{"formula": "lithium zinc phosphide (LiZnP)", "sg": "No. 216", "xc": "the RPA on formation and cohesion (on r2SCAN's orbitals)", "RPA formation energy [eV atom⁻¹]": -0.504, "cohesive energy E_coh from ACFDT-RPA [eV atom⁻¹]": 2.46}
{"formula": "Mg2AsN3", "sg": "No. 36", "xc": "the RPA on formation and cohesion (on r2SCAN's orbitals)", "remark": "from grey As", "RPA formation energy [eV atom⁻¹]": -0.66}
{"formula": "Sr2CuIn3", "sg": "No. 8", "xc": "the RPA on formation and cohesion (on r2SCAN's orbitals)", "remark": "from fcc In", "RPA formation energy [eV atom⁻¹]": -0.381}
{"formula": "HfVH4", "sg": "P4/mmm", "xc": "the RPA on formation and cohesion (on r2SCAN's orbitals)", "RPA formation energy [eV atom⁻¹]": -0.27}
{"formula": "calcium monotelluride (CaTe)", "sg": "No. 221", "xc": "the RPA on formation and cohesion (on r2SCAN's orbitals)", "RPA formation energy [eV atom⁻¹]": -1.53, "cohesive energy E_coh from ACFDT-RPA [eV atom⁻¹]": 3.42, "lab value": "CaTe (B1, Fm-3m): formation enthalpy -263.6 kJ/mol (298.15 K); CaTe (Fm-3m): cohesive energy 662 kJ/mol (heats of formation)"}
{"formula": "Ca4AsBr5", "sg": "No. 12", "xc": "the RPA on formation and cohesion (on r2SCAN's orbitals)", "remark": "from grey As", "RPA formation energy [eV atom⁻¹]": -2.10}
{"formula": "Li3P11", "sg": "No. 146", "xc": "the RPA on formation and cohesion (on r2SCAN's orbitals)", "RPA formation energy [eV atom⁻¹]": -0.21, "cohesive energy E_coh from ACFDT-RPA [eV atom⁻¹]": 3.14}
{"formula": "gold sesquioxide (Au2O3)", "sg": "No. 43", "xc": "the RPA on formation and cohesion (on r2SCAN's orbitals)", "RPA formation energy [eV atom⁻¹]": -0.02, "cohesive energy E_coh from ACFDT-RPA [eV atom⁻¹]": 2.81, "lab value": "formation enthalpy -13 kJ/mol (by differential scanning calorimetry)"}
{"formula": "Hf2ZrN4", "sg": "No. 63", "xc": "the RPA on formation and cohesion (on r2SCAN's orbitals)", "remark": "from hcp Zr", "RPA formation energy [eV atom⁻¹]": -1.72}
{"formula": "CaBe2Ge2-type LaNi2As2", "xc": "the RPA on formation and cohesion (on r2SCAN's orbitals)", "remark": "from grey As", "RPA formation energy [eV atom⁻¹]": -0.875}
{"formula": "ZrTi2Ni", "sg": "Cmcm", "xc": "the RPA on formation and cohesion (on r2SCAN's orbitals)", "remark": "from hcp Zr and hcp Ti", "RPA formation energy [eV atom⁻¹]": -0.18}
{"formula": "InAlO3", "sg": "No. 194", "xc": "the RPA on formation and cohesion (on r2SCAN's orbitals)", "remark": "from fcc In", "RPA formation energy [eV atom⁻¹]": -2.61}
{"formula": "cubic BAs", "sg": "F-43m", "xc": "the RPA on formation and cohesion (on r2SCAN's orbitals)", "remark": "from grey As", "RPA formation energy [eV atom⁻¹]": -0.16}
{"formula": "δ-AuSn", "xc": "the RPA on formation and cohesion (on r2SCAN's orbitals)", "remark": "from white Sn", "RPA formation energy [eV atom⁻¹]": -0.153, "lab value": "formation enthalpy -30.51 kJ/mol (273 K, liquid-metal solution calorimetry)"}
{"formula": "Ti3Os", "sg": "No. 71", "xc": "the RPA on formation and cohesion (on r2SCAN's orbitals)", "remark": "from hcp Ti", "RPA formation energy [eV atom⁻¹]": -0.358}
{"formula": "BaAlO(BO3)", "sg": "No. 174", "xc": "the RPA on formation and cohesion (on r2SCAN's orbitals)", "RPA formation energy [eV atom⁻¹]": -3.08, "cohesive energy E_coh from ACFDT-RPA [eV atom⁻¹]": 6.00}